DFT results

Formula, Space group, Case, lab value, Method, Remark, Theoretical VBM–CBM gap [eV]
Al7N2P5, R3m, -, -, HSE06 hybrid DFT, -, 1.0
chalcopyrite CuInTe2, -, -, "band gap 0.95 eV (chalcopyrite, 298 K)", revM06, -, 2.5
Ta2MoPd, "P4/mmm, #123", -, -, HSE06 hybrid DFT, -, 0.0
V5Cr, "Cmmm, #65", -, -, HSE06 hybrid DFT, doubtful: it relaxed to a cell whose proportions differ from the given one's by over 8%, 0.0
ordered Ga0.25Al0.75N, "C2/m, #12", at p = 12 GPa, "Ga0.25Al0.75N (alloy, wurtzite, P63mc): band gap 5.25 eV (film, 300 K, deep-UV photoluminescence)", HSE06 hybrid DFT, -, 5.0
VRh, "Cmmm, #65", uniaxially strained by +1.6% along [001], -, HSE06 hybrid DFT, -, 0.0
Li2SrI4, C2/m, -, -, GW (G0W0@r²SCAN), -, 6.3
V2Ir3, "I4/mmm, #139", -, -, HSE06 hybrid DFT, -, 0.0
ZnPb3Te4, "P-43m, #215", -, -, TPSS, doubtful: the gap is so narrow that the bands may be crossed or inverted, 0.0
NiAgSn8, "C222, #21", -, -, HSE06 hybrid DFT, -, 0.0
ordered Pb2GeSe0.5Te2.5, "P3m1, #156", at the lattice parameters of Pb4Sn2SeTe5, -, HSE06 hybrid DFT, -, 1.1
ordered Ba2BO3Br0.5Cl0.5, "P3m1, #156", -, -, HSE06 hybrid DFT, -, 4.9